compound  space group  system  theory  remark  result  lab value
Al5PAs3Sb  Cm  -  GFN1-xTB (tight binding)  without LO-TO splitting  highest-frequency Γ mode without LO–TO splitting 407 cm⁻¹  -
Au4InSb  R3  -  PBE+D3(BJ)  doubtful: it includes the strain energy of another functional's geometry  ΔEf 0.0 eV atom⁻¹  -
InSbTe3  -  2D sheet, ε_biax = +1.5% in plane  DFT-r2SCAN  doubtful  CBM depth below vacuum 4.5 eV  -
ZnTlGaO4  R3m  at 4.5 GPa  SCAN  -  effective mass of electrons 0.17 m_0  -
ilmenite TiFeO3  R-3  -1.2% biaxial strain in the (0001) plane  DFT (LDA)  -  calculated band gap 0.0 eV  -
BaMn2B2O7  P1  -  PBE+U  -  highest spin magnetic moment among all atomic sites 3.960 Bohr magnetons  -
CuGaI4  P2/m  at 1.5 GPa  DFT (LDA)  -  mean atomic volume 27 Å^3/atom  CuGaI4 (I-4) at ambient pressure: volume = 35.91 Å³/atom (diffraction)
Pb2SnHfO6  R3m  -  DFT-PBEsol  -  ΔEf -2.0 eV atom⁻¹  -
MgMnSeTe  Pm  -  DFT-HSE06  -  calculated band gap 1.0 eV  -
MgCdSeTe  Pmm2  -  PET-OMat-S (machine-learned potential)  -  ΔEf -0.8 eV atom⁻¹  -
SnGeO4  I41/a  -  DFT-r2SCAN  -  GH 61.34 GPa; aggregate Young's modulus Y (VRH) 166.7 GPa; single-crystal elastic constant C11 403.9 GPa; single-crystal elastic constant C12 185.9 GPa; single-crystal elastic constant C13 126.5 GPa  -
LaBiAl2O6  R32  -  DFT-PBEsol  -  effective mass of electrons 0.32 m_0  -
zinc-blende TaN  F-43m  -  PW91  -  total density of states (TDOS) at EF 0.699 states/eV per atom; average Fermi velocity 3.622 10⁵ m/s  -
AgAlSSe  R3m  ε_biax = +1.5% in the (0001) plane  r2SCAN+D3(BJ)  -  strain energy per atom 2.472 meV/atom; mean in-plane stress (negative in compression) 1.137 GPa  -
Ga2AlN3  Cc  ε_biax = -1% in the (001) plane  DFT-PBE  -  effective mass of electrons 0.21 m_0  -
Fe3Pt4Ni5  Amm2  ε_biax = +3% in the (010) plane  DFT-PBEsol  -  mean atomic volume 13 Å^3/atom  -
ZrTaCl6  Fm-3m  -  DFT-PBE  doubtful: it includes the strain energy of another functional's geometry  ΔEf -1.3 eV atom⁻¹  -
ScAlO3  C2/m  +4.5% biaxial strain in the (001) plane, other dimensions held  DFT-PBEsol  -  harmonic mean of the directional hole effective masses 2.401 m_0; strain energy per atom 49.71 meV/atom; mean in-plane stress (negative in compression) 14.70 GPa  -
SrPbSnTiO6  I-4  ε_biax = -0.75% in the (100) plane  PET-OMat-S (machine-learned potential)  -  mean atomic volume 13 Å^3/atom  -
CsSr2AsI2  P-6m2  -  PET-OMAD-S (machine-learned potential)  -  single-crystal elastic constant C44 15.45 GPa  -
Mn3Ni3SbP2  P-6  -  DFT-PBEsol  -  D(E) averaged from about 0.2 eV below to about 0.2 eV above EF 0.730 states/eV per atom; spin polarisation in the vicinity of the Fermi level -42.08 %; highest spin magnetic moment among all atomic sites 2.485 Bohr magnetons  -
Na2SiO3  Cmc21  ε_biax = -2.4% in the (010) plane  PET-MAD-S 1.6 (machine-learned potential)  -  strain energy per atom 5.705 meV/atom; mean in-plane stress (negative in compression) -3.073 GPa  -
hcp Pd  P63/mmc  -  PET-OMAD-S (machine-learned potential)  without LO-TO splitting  highest-frequency Γ mode without LO–TO splitting 225 cm⁻¹  -
ordered Sn0.25Si0.75  P3m1  ε_[1-100] = +2.4%, uniaxial  DFT-PBEsol  -  mean atomic volume 24 Å^3/atom  -
L10 FePt  -  -  DFT-PBEsol  -  D_calc 15.54 g/cc; average nearest-neighbor distance ⟨dNN⟩ 2.656 Å; unit cell dimension a 2.687 Å; c-axis length 3.712 Å; mean distance between the iron site and the 12 closest atoms 2.667 Å  a = 2.722, c = 3.7 Å (diffraction); FePt (tetraferroplatinum, tetragonal, P4/mmm): density = 15.16 g/cm³
GaAl2Sb3  Cm  ordered, space group Cm  DFT-PBE  -  D_calc 4.486 g/cc; average nearest-neighbor distance ⟨dNN⟩ 2.694 Å; unit cell dimension a 7.625 Å; length of lattice vector b 13.21 Å; c-axis length 7.625 Å; β (conventional cell) 109.5 deg  -
TiSi  Cmmm  +2% uniaxial strain along [010], other dimensions held  DFT-PBEsol  -  D(E) averaged from about 0.2 eV below to about 0.2 eV above EF 0.591 states/eV per atom; strain energy per atom 3.008 meV/atom; uniaxial tensile stress (negative in compression) 3.082 GPa  -
PtPd2CoSi4  Pm  -  MACE-MPA-0 (machine-learned potential)  -  ΔEf -0.6 eV atom⁻¹  -
ordered Hf0.5Zr0.5O2  Pc  +1% biaxial strain parallel to (010), zero out-of-plane strain  DFT-PBEsol  -  static dielectric constant ε0 20  Hf0.5Zr0.5O2 (alloy, mixed orthorhombic/tetragonal): static permittivity = 36 (298 K, 10 nm ALD film, oxygen-rich (10 s ozone dose), 1 kHz, zero bias, small-signal capacitance)
cubic SrNbO3  -  ε_biax = -2.4% in the (001) plane  DFT-PBE  -  mean in-plane stress (negative in compression) -9.948 GPa  -
ZnMnAs  P4/nmm  -  BLYP  -  magnetic moment per atom 0.0 μB per atom  -
ZrMoN2  P-3m1  -  SevenNet-0 (machine-learned potential)  -  ΔEf -0.9 eV atom⁻¹  -